[r2SCAN+SOC] cubic Sc₂PdAg intermetallic (Fm3̄m): density of states within about 0.2 eV of the Fermi energy = 0.718 states/eV per atom
[optB88-vdW] ferberite (ferrous tungstate), +2.25% biaxial strain in the (001) plane, other dimensions held: density of states within about 0.4 eV of the Fermi energy = 0.502 states/eV per atom, DOS spin polarization near EF = -99.77 %, largest on-site spin moment = 3.589 Bohr magnetons, E(ε) − E(0) = 11.79 meV/atom, ⟨σ∥⟩ (tension positive) = 7.111 GPa [observed: FeWO4 (P2/c): ordered moment 4.75 μB (for Fe, at 30 K, by neutron diffraction, on a powder)]
[PBEsol] monoclinic HfSi₄C₄Sn (Cm): cell volume per atom = 13.6 A^3/atom
[r2SCAN+rVV10] tetragonal FeIr₄Cd₃ intermetallic (P4/mmm): density of states within about 0.2 eV of the Fermi energy = 0.598 states/eV per atom, DOS spin polarization near EF = -6.36 %, largest on-site spin moment = 3.469 Bohr magnetons
[HSE06] cubic ordered Ba₀.₇₅Sr₀.₂₅Po (Pm3̄m): calculated Eg = 2.13 eV
[DD-r2SCANH] orthorhombic indium orthovanadate, +2% biaxial strain in the (001) plane: calculated minimum vertical band gap = 6.030 eV
[LDA] beta-PbO (Pbcm): calculated Eg = 2.05 eV [observed: band gap 2.67 eV (orthorhombic, 300 K, indirect)]
[r²SCAN] rhombohedral BiAlO₃, +2% biaxial strain in the (10-10) plane (remark: doubtful): hole eff. mass (directional harmonic avg.) = 2.199 mₑ
[PBEsol] Mg2CdY3Cu3 (Amm2), -0.75% biaxial strain in the (001) plane: cell volume per atom = 20.2 A^3/atom
[rVV10] rhombohedral LiSc₄Ru₂ intermetallic (R3̄m): density of states within about 0.2 eV of the Fermi energy = 0.681 states/eV per atom
[r²SCAN] Mo2CrN (P63/mmc): cell volume per atom = 12.8 A^3/atom
[WC] tetragonal magnesium germanium diarsenide (P4̄m2): density of states within about 0.2 eV of the Fermi energy = 0.181 states/eV per atom, average electron speed at the Fermi level = 2.922 10⁵ m/s